Computed values

Compound & Symmetry & Case & Functional & Photon energy at which the absorption coefficient reaches 10 μm⁻¹ [eV] & Reflectance R at λ = 589 nm [%] & Refractive index at 589 nm & Extinction coefficient k at 589 nm & Refractive index at 193 nm & Extinction coefficient k at 193 nm & experimental value \\
\hline
carbon monoxide & No. 62 & at 0.5 GPa & LDA & 5.461 & 3.827 & 1.486 & 0.000 & 1.688 & 0.912 & CO (P213): refractive index = 1.3 (film, at 632.8 nm, 20 K, laser interferometry) \\
AgCuIn$_{2}$S$_{4}$ & No. 121 & [001], [110] shear strain component = +1.12% & HSE06 & 2.941 & 19.28 & 2.548 & 0.197 & 2.446 & 1.273 & - \\